DFT results

1T-SnSe2 (P-3m1, #164), (0001) in-plane biaxial strain of -1%
functional: r2SCAN+rVV10
calculated VBM–CBM gap: 0.88 eV
experimental value: unstrained SnSe2 (CdI2 type (C6), P-3m1): band gap = 1.0 eV (indirect)

Sn6SeTe5 (P2/m, #10), fixed Pb6SeTe5 cell
functional: r²SCAN
remark: doubtful: the gap is so narrow that the bands may be crossed or inverted
calculated VBM–CBM gap: 0.13 eV

cubic perovskite LaAlO3
functional: GW (G₀W₀@PBE)
calculated VBM–CBM gap: 4.70 eV
experimental value: LaAlO3 (R-3c): band gap = 5.6 eV (single crystal, optical measurement)

In3Ga3NAs5 (Pm), +0.8% uniaxial strain along [001]
functional: PBE+D3(BJ)
calculated VBM–CBM gap: 0.00 eV

HfTa3Si4 (Pmm2, #25)
functional: SCAN
calculated VBM–CBM gap: 0.00 eV

Sn2GeSiO8 (R3m, #160)
functional: LDA
calculated VBM–CBM gap: 2.38 eV

Li2TaSbO6 (R3), +4.5% shear strain between [0001] and [11-20]
functional: mBJ
calculated VBM–CBM gap: 4.23 eV

BaSrZr2O6 (Pmm2, #25), (001) in-plane biaxial strain of +0.75%
functional: HSEsol
calculated VBM–CBM gap: 4.62 eV

HfZr2TiO8 (Cm, #8)
functional: HSE06
calculated VBM–CBM gap: 4.40 eV

MgCdSn2O6 (Pmn2_1, #31)
functional: HSE06@PBE
calculated VBM–CBM gap: 3.12 eV

NbRuO4 (Cmmm, #65), (010) in-plane biaxial strain of +1%
functional: PBE
calculated VBM–CBM gap: 0.00 eV

MoReS2Te2 (P3m1, #156), +1.6% [0001] uniaxial strain
functional: r²SCAN
calculated VBM–CBM gap: 0.00 eV